Calculations on La$_{4}$AlN$_{3}$ (space group I4mm) with r2SCAN yield a modulus of rigidity (G) of 50 GPa and a Young's modulus of 127 GPa.
With r2SCAN, we obtain for V$_{47}$CrGa$_{15}$BC$_{16}$ (space group Pm) a crystallographic density D$_{x}$ of 6.47 g/cc, an E$_{compound}$ − E$_{competing}$ phases of 37 meV per atom, an atomisation energy per atom of 5.40 eV atom⁻¹ and a DOS(E$_{F}$) of 0.52 per eV per atom.
With r²SCAN, against HSE06's band edges, we obtain for hydrogen at an interstitial site in InSe (space group Pnnm) a position of the defect's donor level below E$_{CBM}$ of 0.36 eV, an acceptor ionization energy ΔE$_{A}$ from the valence band edge of 1.22 eV, a deepest defect energy level (above the VBM or below the CBM, whichever is closer) of 0.36 eV and a H⁺ interstitial formation energy at the valence band edge of 0.63 eV.
With r2SCAN, we obtain for the (101) surface of Zn2AlO2(BO3) (space group Pbam) a γ$_{surf}$ of 1.1 J/m2.
With HSE06, as a correction to r²SCAN+rVV10, we obtain for the (100) surface plane of SrCu$_{2}$O$_{2}$ (space group I4$_{1}$/amd) (against: GaAs) a HSE06 ionization potential of 4.43 eV and a depth of the HSE06 conduction band minimum below the vacuum level of 1.29 eV.
Calculations on LaNbO3 (space group Pnma) (no spin) with r2SCAN yield an atomic volume of 13 Å^3/atom.
As measured, MgMoN2 (P63/mmc) has a volume of 9.68 Å³/atom (298 K, diffraction). Calculations on MgMoN$_{2}$ (space group R3m) with r2SCAN yield an atomic volume of 10 Å^3/atom.
With r2SCAN, we obtain for a neutral selenium-site vacancy in ordered Ba$_{0.5}$Sr$_{4}$Ca$_{0.5}$Si$_{2}$Se$_{4}$ (space group P2$_{1}$/m) a total magnetic moment change ΔM upon vacancy formation of 0.00 Bohr magnetons.
With r2SCAN, we obtain for YbNiRhAs$_{2}$ (space group P4/nmm) a modulus of rigidity (G) of 46 GPa and a Young's modulus of 123 GPa.
Calculations on Ba$_{3}$Sc$_{2}$O$_{5}$Cl$_{2}$ (space group I4/mmm) with HSE06 yield a calculated smallest direct band-gap energy E$_{g}$,dir of 5.48 eV.
Calculations on YGeTe (space group P4/nmm) with r2SCAN yield a modulus of rigidity (G) of 37 GPa and a Young's modulus of 92 GPa.
With r²SCAN+rVV10, we obtain for Ca3MgSb2N6 (space group C2/m) a bulk modulus of 153 GPa.
With r2SCAN, we obtain for the (110) surface plane of ScRu$_{4}$Ga$_{4}$ (space group I4mm) a γ$_{surf}$ of 1.6 J/m2.
Calculations on Y$_{2}$TaAlC$_{2}$ (space group P6$_{3}$/mmc) with r2SCAN yield an atomic volume of 17 Å^3/atom.
With r2SCAN, we obtain for Ga$_{7}$As$_{3}$O$_{18}$ (space group P-1) a net magnetization of 0.0 μB per atom.
Calculations on the (0001) surface plane of Zr$_{7}$C$_{4}$O$_{2}$N$_{2}$ (space group P-3m1) with r2SCAN yield a work function Φ of 4.7 eV.
With r²SCAN+rVV10, we obtain for Sn$_{2}$Ge$_{2}$ClF$_{7}$ (space group C2) a formation energy per atom of -2.2 eV atom⁻¹.
Calculations on 2H-TaS$_{2}$ (space group P6$_{3}$/mmc) with r²SCAN+rVV10 yield an interlayer sliding barrier of 1.76 meV/Å^2 and an interlayer sliding barrier (at the harder gap if there are two) of 1.76 meV/Å^2.
With r2SCAN, we obtain for the (310) surface plane of Zr$_{5}$CN$_{4}$ (space group I4/m) a work function Φ of 2.3 eV.
With r²SCAN+rVV10, we obtain for YZrGe2 (space group P21/m) a net magnetization of 0.0 μB per atom.
With r2SCAN, we obtain for the (001) surface plane of AcRu$_{2}$Ge$_{2}$ (space group I4/mmm) a γ$_{surf}$ of 1.1 J/m2.
Calculations on K$_{7}$Ga$_{9}$S$_{16}$ (space group P1) with r²SCAN+rVV10 yield an atomic volume of 24 Å^3/atom.
Calculations on the (102) surface plane of Al$_{3}$GeP$_{2}$ (space group I-4m2) with PBEsol yield a γ$_{surf}$ of 0.9 J/m2.
With r2SCAN, we obtain for the (001) surface of WMoB2 (space group I41md) a γ$_{surf}$ of 2.8 J/m2.